compound  space group  system  method  volume [Å³ per atom]  experiment
Ge2STe  Cm  -  MACE-MPA-0 (machine-learned potential)  24.8  -
monoclinic In5AlN6  Cm  pressure: 5 GPa  GFN1-xTB (tight binding)  15.6  -
trigonal ordered TiS0.5Se1.5  P3m1  -  PBE+D3(BJ)  19.9  -
tetragonal ordered Ba0.5Ca0.5TiO3  P4/mmm  pressure: 3 GPa  PET-MAD-S 1.6 (machine-learned potential)  11.9  -
Ge5S2Se3  Immm  at 0.5 GPa  DFT-PBE  21.7  -
T′-phase La2CuO4  -  pressure: 2 GPa  MACE-MPA-0 (machine-learned potential)  14.4  La2CuO4 (Cmce) at ambient pressure: volume 13.58 Å³/atom (diffraction)
tetragonal ThPt2Ge2  P4/nmm  -1% biaxial strain parallel to (001)  DFT-PBEsol  18.6  -
NaCu3O2  R-3m  -  DFT-PBE  15.3  -